* tetragonal thallium(III) phosphate in #82: WC volume per atom 16.2 A^3/atom [experiment: TlPO4 (Cmcm): volume 12.73 Å³/atom (diffraction)]
* monoclinic ordered CsLiCdSe1.5S0.5 in #5: PET-MAD-S 1.6 (machine-learned potential) volume per atom 28.1 A^3/atom
* HgZn5Te6 in C222: PET-MAD-S 1.6 (machine-learned potential) volume per atom 29.6 A^3/atom
* tetragonal RhPdZn2 in #123: PET-OMAD-S (machine-learned potential) volume per atom 13.3 A^3/atom